First-principles data

Formula; Space group; Case; expt.; Functional; Result
orthorhombic Fe3C (iron carbide); Pnma; -2.4% biaxial strain in the (001) plane; "Fe3C (Pnma): a = 5.084, b = 6.748, c = 4.515 Å (200 K, diffraction, on the paper's own axes); unstrained Fe3C (Pnma): density = 7.69 g/cm³ (X-ray)"; PBEsol; "cell parameter a 4.832 angstrom; unit cell dimension b 6.508 angstrom; unit-cell edge length c 4.496 angstrom; mass per unit volume 8.436 g cm⁻³; mean NN distance 1.944 angstrom; distance from iron to the closest atom in its first coordination shell 1.932 angstrom"
orthorhombic ordered AlP0.25As0.5Sb0.25; Pmm2; -; -; PBEsol; volume per atom 24 A^3/atom
Y2ScGaN4; R3m; -; -; PBE; computed energy band gap 0.5 eV
cubic Na3Hg; Fm-3m; at 1.5 GPa; -; LDA; volume per atom 23 A^3/atom